tetragonal ZnAu3Sc2Mg2 (P-4m2), Pb dopant on a Mg site (Pb_Mg), 1 in 8 | r2SCAN | density of states within about 0.4 eV of the Fermi level: 0.441 states/eV per atom
tetragonal USb2 (uranium diantimonide) (P4/nmm) | PBEsol | density of states within about 0.4 eV of the Fermi level: 2.171 states/eV per atom | largest spin moment on one atom: 1.764 μB [expt.: ordered moment 1.88 μB (for U)]